Calculated properties

compound	space group	method	volume per atom [Å3/atom]	measured
Rh2HfS6	P-31m	r2SCAN+D4	18.7	-
Ni2MgO5	P-1	r2SCAN+U	9.8	-
NiS2	Pbca	DFT-PBE	18.9	NiS2 (Pa-3): volume = 15.32 Å³/atom (295 K, diffraction)
NOCl	Pnma	r2SCAN+rVV10	19.5	-
ZnPr2O4	C2/m	DFT-r2SCAN	15.6	-
OsTh2Si3	Fmmm	DFT-r2SCAN	20.7	-
Y2CoMnO6	P21/c	DFT-PBE	11.1	-
BOF	P3m1	r2SCAN+rVV10	7.9	-